DFT results

With WC, we obtain for cubic perovskite NiCaH₃ a DOS within ~0.2 eV of E_F of 0.167 states/eV per atom.

With r²SCAN, we obtain for SnAg₂ (R3̄m) a DOS within ~0.2 eV of E_F of 0.284 states/eV per atom, a free-carrier plasma energy averaged over all directions of 7.978 eV, an in-plane Drude plasma frequency of 8.440 eV, a c-axis Drude plasma frequency of 6.961 eV, a product of resistivity and electron mean free path, averaged over directions of 10.22 10⁻¹⁶ Ω m² and a ρ_0λ within the basal plane of 9.174 10⁻¹⁶ Ω m².

Calculations on α-aluminum (at 5 GPa) with PBEsol yield a DOS within ~0.2 eV of E_F of 0.376 states/eV per atom, an average Fermi velocity of 14.71 10⁵ m/s, a free-carrier plasma energy averaged over all directions of 12.40 eV and a product of resistivity and electron mean free path, averaged over directions of 4.991 10⁻¹⁶ Ω m². As measured, Al (Fm-3m) at ambient pressure has a plasma energy of 12.5 eV (Drude fit to optical data) and a product of resistivity and mean free path of 7.6 10⁻¹⁶ Ω m² (single crystal, by Fuchs' model, residual resistivity against thickness).

With PBE, we obtain for tr3-calcium disilicide a DOS within ~0.2 eV of E_F of 0.228 states/eV per atom and an average Fermi velocity of 4.037 10⁵ m/s.

Calculations on LaAlGe (lanthanum aluminum germanide) (I4₁md) with PBE (remark: doubtful) yield a DOS within ~0.2 eV of E_F of 0.194 states/eV per atom.

With PBEsol, we obtain for Ga₂Li₃ (R3̄m) (+3.6% shear strain between [0001] and [11-20]) a DOS within ~0.2 eV of E_F of 0.183 states/eV per atom, a free-carrier plasma energy averaged over all directions of 5.655 eV, a product of resistivity and electron mean free path, averaged over directions of 15.21 10⁻¹⁶ Ω m², an E(ε) − E(0) of 1.666 meV/atom and a shear stress component of 1.039 GPa.

Calculations on AlB2-type yttrium diboride (P6/mmm) with revPBE yield a DOS within ~0.2 eV of E_F of 0.319 states/eV per atom and an average Fermi velocity of 6.075 10⁵ m/s.

With PBE, we obtain for Ti₂W₃ (I4/mmm) a DOS within ~0.2 eV of E_F of 1.159 states/eV per atom.

Calculations on PtTe (P6₃/mmc) (on the lattice of ZrTe) with r²SCAN (remark: doubtful) yield a DOS within ~0.2 eV of E_F of 0.750 states/eV per atom, an average Fermi velocity of 5.167 10⁵ m/s, a free-carrier plasma energy averaged over all directions of 6.215 eV and a c-axis Drude plasma frequency of 7.402 eV.

With rev-vdW-DF2, we obtain for Zr2HfC3 (P-3m1) (on the lattice of Zr2TiC3) a DOS within ~0.2 eV of E_F of 0.142 states/eV per atom.

With RPBE, we obtain for AlAg (I4₁/amd) a DOS within ~0.2 eV of E_F of 0.362 states/eV per atom and an average Fermi velocity of 10.49 10⁵ m/s.

With RPBE, we obtain for RuTi (Pm-3m) (on the lattice of RuAl) a DOS within ~0.2 eV of E_F of 0.254 states/eV per atom, an average Fermi velocity of 7.513 10⁵ m/s, a free-carrier plasma energy averaged over all directions of 5.170 eV and a product of resistivity and electron mean free path, averaged over directions of 13.71 10⁻¹⁶ Ω m².

Calculations on body-centered cubic potassium with PBEsol yield a DOS within ~0.2 eV of E_F of 0.735 states/eV per atom, an average Fermi velocity of 8.368 10⁵ m/s, a free-carrier plasma energy averaged over all directions of 4.232 eV and a product of resistivity and electron mean free path, averaged over directions of 21.74 10⁻¹⁶ Ω m². In experiments on it, the plasma energy is 3.72 eV (bcc, optical).

Calculations on MoSi2-type Ti2Pd (I4/mmm) (+1.5% biaxial strain in the (001) plane) with revPBE yield a DOS within ~0.2 eV of E_F of 0.672 states/eV per atom, an average Fermi velocity of 3.956 10⁵ m/s, an E(ε) − E(0) of 3.705 meV/atom and an average in-plane stress (σ_xx + σ_yy)/2 (tensile > 0) of 2.510 GPa.

With r²SCAN, we obtain for ZrF₂ (zirconium difluoride) (I4/mmm) a DOS within ~0.2 eV of E_F of 0.663 states/eV per atom, an average Fermi velocity of 2.707 10⁵ m/s, a free-carrier plasma energy averaged over all directions of 3.473 eV, an in-plane Drude plasma frequency of 2.318 eV, a c-axis Drude plasma frequency of 5.044 eV and a product of resistivity and electron mean free path, averaged over directions of 12.66 10⁻¹⁶ Ω m².

Calculations on Ta₃HfC₄ (P4/mmm) (on the lattice of HfZr3C4) with PBE yield a DOS within ~0.2 eV of E_F of 0.344 states/eV per atom.